DFT results

formula; space group; case; functional; volume [Å³ per atom]; measured
CrB-type BMn; -; -0.8% biaxial strain in the (010) plane; PBEsol; 8.0; unstrained BMn (Pnma): volume 8.58 Å³/atom (diffraction)
Sr2Au3AlGe4; P-4m2; -0.8% uniaxial strain along [001]; r2SCAN; 21.2; -
C8H12O4; P-1; at 2 GPa; PET-OMat-S+D3(BJ) (machine-learned potential); 7.3; C8H12O4 (P-1) at ambient pressure: volume 8.83 Å³/atom (296 K, diffraction)
Br2I2Ti; Cmmm; -; rev-vdW-DF2; 32.2; -
TiRh2Ga; Fm-3m; -; HSE06; 14.0; -
Pb2CdSnSe4; P3m1; -; HSE06; 36.0; -
AgAsO4Zn; I-4; -; OFR2; 14.3; -
Co2CrGe; P4/mmm; -; r2SCAN; 11.6; -
Al5As3PSb; C2; C2 order with 50% unlike pairs; PBEsol; 23.5; -
Cr2GaN; R3m; -; PBEsol; 10.7; -
Cd3Se2Sn2Te3; C2/m; -; PBEsol; 26.7; -
C6H11AuCl2S3; P212121; +2% uniaxial strain along [001]; r2SCAN+D3(BJ)-ATM; 12.3; unstrained C6H11AuCl2S3 (P212121): volume 12.47 Å³/atom (173 K, diffraction)